{"compound": "Cd3Hg2SeTe4", "space_group": "R3m", "system": "(11-20) surface, 9.1 Å film", "method": "N12-SX", "ionization potential (IP) [eV]": 5.4}
{"compound": "MgCd4S3Te2", "space_group": "I-4m2", "system": "(100) surface, 8.6 Å film", "method": "GGA-PBEsol", "ionization potential (IP) [eV]": 5.5}
{"compound": "WMoS2Se2", "space_group": "C2/m", "system": "sheet, 2 layers", "method": "r²SCAN+D3(BJ)", "ionization potential (IP) [eV]": 5.9}
{"compound": "N3 Sc1 Y2", "space_group": "P-3m1", "system": "(11-20) facet, 6.7 Å slab", "method": "r²SCAN+SOC", "ionization potential (IP) [eV]": 3.1}
{"compound": "Cd1 Hg2 Se1 Te2", "space_group": "Cmc2₁", "system": "(1 0 0) facet, 20.2 Å slab", "method": "GGA-PBEsol", "ionization potential (IP) [eV]": 5.1}
{"compound": "Sc2 Se3", "system": "Sc-site Pb in a sheet, 1 out of 14", "method": "HSE06", "remark": "doubtful", "ionization potential (IP) [eV]": 6.7}
{"compound": "Cl2 H3 Rb5", "space_group": "C2/m", "system": "(0 1 0) facet, 4.3 Å slab", "method": "HSE06", "remark": "doubtful: the cells may differ in a second way, such as a distortion that only some of them made, so their differences needn't come from the stated change", "ionization potential (IP) [eV]": 4.4}
{"compound": "fluorite-type BaF₂", "system": "(1 1 0) facet, 10.9 Å slab", "method": "r²SCAN+rVV10", "ionization potential (IP) [eV]": 6.7}
{"compound": "Cs2 O4 U1", "space_group": "I4/mmm", "system": "(1 0 0) facet, 6.6 Å slab", "method": "HSEsol", "ionization potential (IP) [eV]": 4.0}
{"compound": "O4 Pb1 Zr1", "space_group": "I4₁md", "system": "(1 1 0) facet, 7.4 Å slab", "method": "r²SCAN+rVV10", "ionization potential (IP) [eV]": 7.9}
{"compound": "As2 K5 Rb1", "space_group": "P3m1", "system": "(11-20) facet, 11.5 Å slab", "method": "HSE06", "ionization potential (IP) [eV]": 2.5}
{"compound": "Cd2 Se1 Te1", "space_group": "Pmn2₁", "system": "(1 0 0) facet, 8.9 Å slab", "method": "GGA-PBEsol", "ionization potential (IP) [eV]": 5.5}
{"compound": "LaHI2", "system": "neutral H vacancy in a sheet, 64-atom cell", "method": "HSE06", "ionization potential (IP) [eV]": 4.5}
{"compound": "Hg4TeSO8", "space_group": "P2", "system": "sheet, 2 layers", "method": "LDA", "remark": "doubtful", "ionization potential (IP) [eV]": 8.1}
{"compound": "Cs1 K1 Na1 P1", "space_group": "P-3m1", "system": "(10-10) facet, 4.5 Å slab", "method": "r²SCAN+D3(BJ)", "ionization potential (IP) [eV]": 1.6}
{"compound": "PbClI", "space_group": "P4/nmm", "system": "(100) surface, 7.1 Å film", "method": "r²SCAN", "ionization potential (IP) [eV]": 6.7}
{"compound": "Bi1 Na2 Rb1", "space_group": "Fm-3m", "system": "(1 1 0) facet, 11.3 Å slab", "method": "GGA-PBEsol", "ionization potential (IP) [eV]": 2.7}
{"compound": "Mo2 S1 Se2 Te1", "system": "neutral missing Mo atom (next to 2 S, 2 Se and 2 Te) in a sheet, 36-atom supercell", "method": "HSE06", "remark": "doubtful", "ionization potential (IP) [eV]": 4.9}
{"compound": "Pb2CdS3", "space_group": "Imm2", "system": "(100) surface, 8.4 Å film", "method": "HISS", "ionization potential (IP) [eV]": 5.4}
{"compound": "Rb2CdSnTe4", "space_group": "I-42m", "system": "(100) surface, 4.4 Å film", "method": "HSE06", "ionization potential (IP) [eV]": 5.7}
{"compound": "O5 Sc2 Zn2", "space_group": "P-3m1", "system": "(10-10) facet, 11.0 Å slab", "method": "r²SCAN", "ionization potential (IP) [eV]": 5.9}
{"compound": "As1 Cu1 Sr1", "system": "slab model of the (11-20) surface, ca. 8 Å thick, in the ordered crystal's own setting, outermost As sites occupied by Sb", "method": "HISS", "ionization potential (IP) [eV]": 3.4}
{"compound": "Cd1 Cl3 F1 Rb2", "space_group": "Immm", "system": "(1 0 0) facet, 11.1 Å slab", "method": "r²SCAN+D3(BJ)-ATM", "ionization potential (IP) [eV]": 6.3}
{"compound": "Pb4 Se3 Te1", "space_group": "P2₁/m", "system": "(0 0 1) facet, 10.1 Å slab", "method": "SCAN", "ionization potential (IP) [eV]": 5.0}
{"compound": "S3 Te1 W2", "space_group": "C2/m", "system": "isolated sheet, number of layers: 4", "method": "r²SCAN+SOC", "ionization potential (IP) [eV]": 4.3}
{"compound": "Cd2HgSe2Te", "space_group": "Cm", "system": "(010) surface, 8.8 Å film", "method": "HSE06", "ionization potential (IP) [eV]": 5.9}
{"compound": "Al1 In1 P1 Sb1", "space_group": "R3m", "system": "(11-20) facet, 8.4 Å slab", "method": "GGA-PBEsol", "ionization potential (IP) [eV]": 4.9}
{"compound": "I2 Pd1 Te1", "space_group": "P2₁/m", "system": "isolated sheet, number of layers: 2", "method": "r²SCAN+D3(BJ)", "ionization potential (IP) [eV]": 5.7}
{"compound": "Sb2 Se3", "space_group": "P2₁/c", "system": "isolated sheet, number of layers: 2", "method": "rVV10", "ionization potential (IP) [eV]": 5.3, "lab value": "Sb2 Se3 (orthorhombic, Pbnm setting, Pnma): ionisation energy = 5.13 eV ((100) face, XPS valence band edge and secondary electron cut-off)"}
{"compound": "Pb5 Se3 Te2", "space_group": "Immm", "system": "(0 1 0) facet, 6.3 Å slab", "method": "HSE06", "ionization potential (IP) [eV]": 4.6}
{"compound": "Mg1 O6 Sn4 Zn1", "system": "isolated sheet", "method": "HSE03", "remark": "doubtful", "ionization potential (IP) [eV]": 5.5}
{"compound": "Li3YAs2", "space_group": "P-3m1", "system": "(10-10) surface, 10.9 Å film", "method": "HSE06", "ionization potential (IP) [eV]": 4.2}